Simulation summary

At the PET-OMat-S (machine-learned potential) level, orthorhombic Ta₂TiNbO₈ in Imm2 (remark: without LO-TO splitting) shows a top optical phonon of 700 cm⁻¹.
At the HSE06 level, trigonal KTlI₂ in P-3m1 shows a calculated smallest direct gap of 3.508 eV.
At the LDA level, InTaSe4 in P-6m2 shows a calculated band gap of 0.0 eV.
According to PBE+D3(BJ), In4GaBi5 in R3m (+2.25% biaxial strain in the (0001) plane) has a volume of 39 Å³ per atom.
At the PBE level, tetragonal K₂AuAlI₆ in P4/mmm (pressurized to 2 GPa) shows a density of states within about 0.2 eV of the Fermi level of 0.094 states/eV per atom.
At the PBEsol level, SnGe2SiO8 in Pmm2 shows an energy of formation of -1.9 eV per atom.
At the WC level, tetragonal KMgLuN₂ in P-4m2 (pressurized to 3 GPa) shows a mean electron mass of 0.34 electron masses.
According to PET-OMat-S (machine-learned potential), TiNbCN in P3m1 has an elastic constant C44 of 52.33 GPa, a Poisson's ratio (Hill average) of 0.310, a longitudinal speed of sound in a polycrystal of 7.887 km/s, a transverse speed of sound in a polycrystal of 4.137 km/s and an elastic Debye temperature of 621.3 K. When TiNbCN (alloy, Fm-3m) is measured, the Poisson's ratio is 0.22 (sound velocity).